Task: estimate the PBEsol result for α-germanium telluride (R3m, no. 160) (+3% (11-20) biaxial strain).
Answer: transverse sound velocity vt of the polycrystalline aggregate 2.027 km s⁻¹ and θD from the mean sound velocity 220.9 K
Experiment gives unstrained GeTe (R3m) a transverse speed of sound of 1.74 km/s (polycrystal, 300 K, resonant ultrasound). Experiment gives unstrained GeTe (rhombohedral, R3m) a Debye temperature of 215.3 K (ceramic, 300 K, from elastic constants, derived from ultrasonic sound velocities).

Q: What does LDA give for LiKSe (P4/nmm, no. 129) (+0.75% (110) biaxial strain)?
A: The calculated Eg is 2.3 eV.

Task: estimate the PBEsol result for Ba2NCl (R-3m).
Answer: electron band mass 0.56 m₀

Task: estimate the PET-OMAD-S (machine-learned potential) result for TiNi2Sn (Fm-3m) (at 8 GPa).
Answer: bulk modulus B 196 GPa